Computed values

Within bond-order (force field), ordered Cd₀.₅Zn₀.₅Te [R3m, no. 160] (uniaxial strain ε = +2% along [11-20]) is found to have an energy relative to the unstrained cell of 1.917 meV/atom and a uniaxial stress, positive in tension of 0.981 GPa.
As measured, unstrained Te (P3221) has a highest zone-centre phonon of 141 cm⁻¹ (Raman at room temperature). trigonal Te [P3121] (+1.5% biaxial strain in the (0001) plane, other dimensions held) was studied in SevenNet-l3i5+D3(BJ) (machine-learned potential) (remark: without LO-TO splitting), where its highest zone-center phonon frequency equals 106 cm-1.